DFT results

HfSSe (Pmn21, no. 31) / rVV10 / calculated E_gap 0.74 eV
MgAgSe2O6 (C2/m), +2.4% uniaxial strain along [100], other dimensions held / HSE12 / D(E) averaged from about 0.2 eV below to about 0.2 eV above E_F 0.141 states/eV per atom / energy relative to the unstrained structure 1.097 meV/atom / uniaxial stress (+ tensile, − compressive) 0.989 GPa
La-Co-Pd compound LaCo3Pd2 (Cmmm, no. 65), -2% uniaxial strain along [010] / GGA-PBEsol / volume per atom 15.5 Å^3/atom
2H-tungsten(IV) selenide, +1% uniaxial strain along [11-20] / rev-vdW-DF2 / volume per atom 20.7 Å^3/atom; vs experiment: unstrained WSe2 (P63/mmc): volume 20.15 Å³/atom (diffraction)
Zr-Au compound Zr2Au (I4/mcm, no. 140) / GGA-PBEsol / electrical resistivity at 300 K 74.6 μΩ-cm
Al2SbBi (P-4m2, no. 115) / GGA-PBEsol / frequency of the highest optical mode at Γ in the computed cell 323.2 cm-1
titanium manganese rhodium germanide TiMnRhGe (F-43m, no. 216), -1.6% biaxial strain in the (001) plane / PBEsol+DMFT / largest long-lived d-shell local moment in the paramagnetic state 0.088 μ_B / maximum equal-time d-shell moment 1.787 μ_B
cubic calcium ferrate(IV) / GGA-PBEsol / net spin moment 0.67 Bohr magnetons per atom
Ag-Pb compound Ag5Pb (R32, no. 155) / HSE06 hybrid DFT / lowest zone-center optical phonon frequency (negative if imaginary) 51.25 cm-1
BaAl2Se2Te2 (Cccm), +2% uniaxial strain along [100] / GGA-PBEsol / lowest zone-center optical phonon frequency (negative if imaginary) 28.48 cm-1 / average ε_∞ 6.337 / isotropically averaged refractive index n(λ → ∞) 2.517
Cd3Cu3S2Se4 (P-3m1, no. 164) / GGA-PBEsol (remark: doubtful) / D(E) averaged from about 0.4 eV below to about 0.4 eV above E_F 0.360 states/eV per atom
BaPbSO6 (P312), on the lattice of RaPbSO6 / HSE06 hybrid DFT / lowest zone-center optical phonon frequency (negative if imaginary) 80.58 cm-1